Benchmark for tetragonal PdS

### Volume
| source | value | notes |
|---|---|---|
| HSEsol | 16.72 Å³/atom | calculated |
| HSE | 17.22 Å³/atom | calculated |
| r²SCAN | 17.38 Å³/atom | calculated |
| PBE0 | 17.22 Å³/atom | calculated |
| DFT-LDA | 16.46 Å³/atom | calculated |
| revPBE | 18.03 Å³/atom | calculated |
| PET-OMat (a learned potential that was trained on PBE), at its own relaxed structure and not DFT's | 17.68 Å³/atom | calculated |
| GGA-PBE | 17.67 Å³/atom | calculated |
| r2SCAN0 | 17.1 Å³/atom | calculated |
| rVV10 | 18.15 Å³/atom | calculated |
| MS2 | 17.3 Å³/atom | calculated |
| vdW-DF3-opt2 | 17.32 Å³/atom | calculated |
| AM05 | 16.85 Å³/atom | calculated |
| rev-vdW-DF2 | 17.4 Å³/atom | calculated |
| lab | 17.07 Å³/atom | diffraction |
| lab | 17.08 Å³/atom | diffraction |

### Cohesive energy
| source | value | notes |
|---|---|---|
| r²SCAN | 3.99 eV/atom | calculated |
| RPA, on the r2SCAN structure | 3.57 eV/atom | calculated |
| r2SCAN+rVV10 | 4.23 eV/atom | calculated |
| GGA-PBE | 3.77 eV/atom | calculated |
| lab | 724 kJ/mol, or 3.75 eV per atom | heats of formation |
| lab | 3.8 eV per atom | - |

### Lattice constant a
| source | value | notes |
|---|---|---|
| GGA-PBEsol | 6.403 Å | calculated |
| B3LYP | 6.583 Å | calculated |
| HSE06+D3 | 6.363 Å | calculated |
| GGA-PBE | 6.511 Å | calculated |
| HSEsol | 6.386 Å | calculated |
| vdW-DF3-opt2 | 6.463 Å | calculated |
| DFT-LDA | 6.35 Å | calculated |
| r²SCAN | 6.474 Å | calculated |
| PBE0 | 6.452 Å | calculated |
| vdW-DF2 | 6.74 Å | calculated |
| vdW-DF-cx | 6.428 Å | calculated |
| PBE+D3 | 6.428 Å | calculated |
| HSE | 6.448 Å | calculated |
| revTPSS | 6.442 Å | calculated |
| lab | 6.443 Å | tetragonal |
| lab | 6.43 Å | tetragonal |
| lab | 6.429 Å | PdS type, tP16 |

### Formation energy
| source | value | notes |
|---|---|---|
| optB88-vdW | -0.418 eV/atom | calculated |
| r2SCAN+D4 | -0.501 eV/atom | calculated |
| HSE | -0.534 eV/atom | calculated |
| BLYP | -0.353 eV/atom | calculated |
| DFT-LDA | -0.472 eV/atom | calculated |
| BEEF-vdW, with its ensemble's spread | -0.336 eV/atom | calculated |
| GGA-PBEsol | -0.436 eV/atom | calculated |
| PBE0 | -0.553 eV/atom | calculated |
| PET-MAD-S 1.6 (machine-learned potential) | -0.491 eV/atom | calculated |
| r2SCAN0 | -0.613 eV/atom | calculated |
| GGA-PBE | -0.38 eV/atom | calculated |
| HSEsol | -0.58 eV/atom | calculated |
| MACE-MPA-0 (a learned potential that was trained on PBE), at its own relaxed structure and not DFT's | -0.35 eV/atom | calculated |
| r²SCAN | -0.467 eV/atom | calculated |
| lab | -75 kJ/mol, or -0.389 eV/atom | formation enthalpy |
| lab | -75 kJ/mol, or -0.39 eV/atom | formation enthalpy, 298 K, thermochemical tables |

### Density
| source | value | notes |
|---|---|---|
| r²SCAN | 6.61 g/cm³ | calculated |
| r2SCANh | 6.66 g/cm³ | calculated |
| GGA-PBEsol | 6.822 g/cm³ | calculated |
| HSE | 6.68 g/cm³ | calculated |
| r2SCAN+rVV10 | 6.69 g/cm³ | calculated |
| HSEsol | 6.88 g/cm³ | calculated |
| GGA-PBE | 6.51 g/cm³ | calculated |
| lab | 6.6 g/cm³ | B34 |
| lab | 6.7 g/cm³ | tetragonal, 298 K |
| lab | 6.731 g/cm³ | vysotskite, from unit cell |

### Lattice constant c
| source | value | notes |
|---|---|---|
| PBE0 | 6.618 Å | calculated |
| r2SCAN-L | 6.677 Å | calculated |
| GGA-PBEsol | 6.577 Å | calculated |
| r²SCAN | 6.636 Å | calculated |
| revPBE | 6.708 Å | calculated |
| DFT-LDA | 6.531 Å | calculated |
| r2SCAN+D3 | 6.604 Å | calculated |
| r2SCAN0 | 6.604 Å | calculated |
| HSE | 6.616 Å | calculated |
| vdW-DF-cx | 6.607 Å | calculated |
| vdW-DF2 | 6.881 Å | calculated |
| LAK | 6.761 Å | calculated |
| GGA-PBE | 6.67 Å | calculated |
| RPBE | 6.724 Å | calculated |
| lab | 6.608 Å | diffraction |
| lab | 6.63 Å | tetragonal |
| lab | 6.611 Å | diffraction |
| lab | 6.608 Å | PdS type, tP16 |

### Highest zone-center phonon (calculated without LO-TO splitting)
| source | value | notes |
|---|---|---|
| r2SCAN+rVV10 | 395 cm⁻¹ | calculated |
| r²SCAN | 387 cm⁻¹ | calculated |
| lab | 400.1 cm⁻¹ | tetragonal PdS, ceramic, 10 K, Raman scattering |

### Band gap
| source | value | notes |
|---|---|---|
| GGA-PBEsol | 0.00 eV | calculated |
| MS2 | 0.27 eV | calculated |
| an optimally tuned hybrid with spin-orbit coupling | 0.61 eV | calculated |
| GGA-PBE | 0.00 eV | calculated |
| AM05 | 0.00 eV | calculated |
| LAK | 0.23 eV | calculated |
| r2SCAN-L | 0.08 eV | calculated |
| HSE | 0.85 eV | calculated |
| HSE06 with spin-orbit coupling | 0.86 eV | calculated |
| PBE0 | 1.53 eV | calculated |
| SCAN | 0.20 eV | calculated |
| r2SCAN+rVV10 | 0.17 eV | calculated |
| r²SCAN | 0.17 eV | calculated |
| DFT-LDA | 0.00 eV | calculated |
| lab | 1.6 eV | - |